Computed values

- FrRbSb3 (space group Fmmm): hybrid DFT (HSE06) computed smallest direct band-gap energy E_g,dir 0.34 eV, computed energy gap including spin-orbit interaction 0.33 eV, computed minimum direct band gap with spin-orbit coupling 0.33 eV
- BaMo2O8Rb2 (space group R-3m): hybrid DFT (HSE06) computed smallest direct band-gap energy E_g,dir 6.16 eV, computed energy gap including spin-orbit interaction 6.03 eV [experiment: optical gap = 4.4 eV (UV/Vis-NIR absorption edge)]
- CrTi(PO4)3 (space group P1): hybrid DFT (HSE06) computed smallest direct band-gap energy E_g,dir 1.04 eV
- Na2Pb3Te6U (space group C2/m): r2SCAN+rVV10 computed smallest direct band-gap energy E_g,dir 0.75 eV, computed energy gap including spin-orbit interaction 0.52 eV
- C13H14ClNO2S2 (space group P21): hybrid DFT (HSE06) computed smallest direct band-gap energy E_g,dir 3.62 eV, computed energy gap including spin-orbit interaction 3.58 eV
- Cs2ZnCl4 (space group Pnma): hybrid DFT (HSE06) computed smallest direct band-gap energy E_g,dir 6.17 eV, computed energy gap including spin-orbit interaction 6.15 eV
- AgCl6K2V (space group C2/m): hybrid DFT (HSE06) computed smallest direct band-gap energy E_g,dir 2.65 eV
- Na2Ni5O10 (space group P-1): hybrid DFT (HSE06) computed smallest direct band-gap energy E_g,dir 1.97 eV
- ordered Sn0.8Ge0.2Te (space group R-3m): hybrid DFT (HSE06) computed smallest direct band-gap energy E_g,dir 0.19 eV, computed energy gap including spin-orbit interaction 0.00 eV
- CrPSeS3 (space group C2/m): hybrid DFT (HSE06) computed smallest direct band-gap energy E_g,dir 2.36 eV
- Cs2FeO4Tl (space group I-4): hybrid DFT (HSE06) computed smallest direct band-gap energy E_g,dir 2.90 eV, computed energy gap including spin-orbit interaction 2.81 eV
- FeO8PbSe2 (space group C2/m): hybrid DFT (HSE06) computed smallest direct band-gap energy E_g,dir 2.94 eV, computed energy gap including spin-orbit interaction 2.67 eV
- Ga2NiO6Te (space group C2/c): hybrid DFT (HSE06) computed smallest direct band-gap energy E_g,dir 4.04 eV, computed energy gap including spin-orbit interaction 3.92 eV
- Cu2NdO7Sr2Tl (space group Pmm2): hybrid DFT (HSE06) (remark: 4f levels left out) computed smallest direct band-gap energy E_g,dir 2.96 eV, computed energy gap including spin-orbit interaction 2.28 eV
- CeFeO3 (space group Pnma): r2SCAN+U computed smallest direct band-gap energy E_g,dir 0.67 eV
- AuGeS3Y (space group Cmcm): hybrid DFT (HSE06) computed smallest direct band-gap energy E_g,dir 1.39 eV, computed energy gap including spin-orbit interaction 1.33 eV, computed minimum direct band gap with spin-orbit coupling 1.37 eV
- Bi6PbS10 (space group R-3m): hybrid DFT (HSE06) computed smallest direct band-gap energy E_g,dir 1.22 eV, computed energy gap including spin-orbit interaction 0.58 eV, computed minimum direct band gap with spin-orbit coupling 0.58 eV
- F7Tl3W (space group R3m): r2SCAN+U computed smallest direct band-gap energy E_g,dir 1.77 eV, computed energy gap including spin-orbit interaction 1.32 eV
- TlAuCl2 (space group R-3m): hybrid DFT (HSE06) computed smallest direct band-gap energy E_g,dir 3.84 eV, computed energy gap including spin-orbit interaction 3.00 eV, computed minimum direct band gap with spin-orbit coupling 3.45 eV
- Ba5Sb4 (space group Cmce): hybrid DFT (HSE06) computed smallest direct band-gap energy E_g,dir 1.12 eV, computed energy gap including spin-orbit interaction 0.70 eV, computed minimum direct band gap with spin-orbit coupling 1.04 eV
- BaSiS3 (space group C2/c): hybrid DFT (HSE06) computed smallest direct band-gap energy E_g,dir 3.93 eV, computed energy gap including spin-orbit interaction 3.83 eV
- Br2Cl4Cs2Mo (space group I4/mmm): r2SCAN+U+rVV10 computed smallest direct band-gap energy E_g,dir 1.18 eV
- F12K6Rh (space group P-1): hybrid DFT (HSE06) computed smallest direct band-gap energy E_g,dir 2.36 eV
- Au2BrH3Rb6 (space group C2/m): hybrid DFT (HSE06) computed smallest direct band-gap energy E_g,dir 1.75 eV, computed energy gap including spin-orbit interaction 1.69 eV, computed minimum direct band gap with spin-orbit coupling 1.76 eV